crystal, space group, case, functional, remark, result, measured
(11-20) rhombohedral ordered Hf₀.₅Ti₀.₅N surface, "R-3m, rhombohedral", 7.7 Å thick film, r2SCAN+SOC, -, density of states within about 0.2 eV of the Fermi energy 0.546 states/eV per atom, -
(11-20) wurtzite manganese telluride surface, -, 4.4 Å thick film, HSE, not the ground state, calculated bandgap 2.5 eV, "MnTe (P63mc): band gap = 2.5 eV (film, 100 nm, Tauc plot from transmittance and reflectance)"
(100) tetragonal CuNiSi₂Y surface, "I-4m2, tetragonal", 5.9 Å thick film, GGA-PBEsol, -, specific surface energy 2.0 J m-2, -
(010) orthorhombic AgIn₂Ni surface, "Imm2, orthorhombic", 8.6 Å thick film, r²SCAN, "doubtful: the cells may differ in a second way, such as a distortion that only some of them made, so their differences needn't come from the stated change", specific surface energy 0.9 J m-2, -
(001) triclinic lithium cadmium borate surface, "P-1, triclinic", 16.5 Å thick film, rVV10, -, calculated lowest direct band-gap energy E_dir 2.742 eV, -
(010) monoclinic potassium hexafluoroarsenate surface, "C2/m, monoclinic", 7.7 Å thick film, LDA, -, E_vac − E_VBM 10.0 eV, -
tetragonal Nb₅Te₄, "I4/m, tetragonal", -, MS1, -, density of states within about 0.4 eV of the Fermi energy 0.572 states/eV per atom, -
rhombohedral BaBi₃Pd₂, "R-3m, rhombohedral", "neutral V_Pd (next to 6 Bi), pure-element reservoirs, 24-atom supercell", LDA, doubtful: it includes the strain energy of another functional's geometry, energy of formation 1.3 eV, -
cubic AlNiPdTi, "F-43m, cubic", "neutral V_Ni, 32 atoms/cell", r²SCAN, -, average outward relaxation of the first-neighbor shell around the defect -0.009 Å; greatest distance moved by any host atom 0.033 Å, -
(111) cubic FeGa₆Y₂ surface, "Fm-3m, cubic", 19.8 Å thick film, GGA-PBEsol, -, nearest-neighbor distance averaged over all atoms 2.535 Å; slab thickness between the outermost nuclei 17.84 Å; shortest nearest-neighbor distance 2.383 Å, -
(10-10) hexagonal Al₃AuIr₂Zr₃ surface, "P-62m, hexagonal", 18.9 Å thick film, GGA-PBEsol, -, calculated bandgap 0.0 eV, -
rhombohedral Bi₂GeS₂Te₂, "R3m, rhombohedral", "Cd_Bi (site 1 of 2), substituted fraction x = 1/8", HSE, -, calculated width of the largest electronic gap close to EF 0.851 eV; calculated electronic gap between occupied and empty levels 0.000 eV, -